| compound | symmetry | functional | V/N [Å³/atom] | lab value |
|---|---|---|---|---|
| Na3Sn2Bi | P4/mmm, #123 | r2SCAN+rVV10 | 26.2 | - |
| SrPt4Si4 | I422, #97 | r²SCAN | 18.4 | - |
| BaAl2TiSe6 | P1 | GGA-PBE | 28.2 | - |
| Li2IrPt | P-6m2 | r2SCAN+rVV10 | 13.3 | - |
| ScHfTi2N4 | P63/mmc, #194 | r²SCAN | 10.4 | - |
| Th2IrGe2 | C2/m, #12 | GGA-PBEsol | 22.1 | - |
| RbNbWO6 | P2, #3 | r²SCAN | 13.8 | - |
| Ca2Ge2Bi | P4/mbm, #127 | r²SCAN | 25.7 | - |
| PbThO3 | P4/mmm | r²SCAN | 16.3 | - |
| Rb2Mo3O10 | C2/c | r²SCAN | 17.6 | - |
| K4ZnAs2 | R-3m, #166 | r2SCAN+rVV10 | 35.7 | volume = 36.67 Å³/atom (293 K, diffraction) |
| BaSbF | I4/mmm, #139 | r2SCAN+rVV10 | 28.3 | - |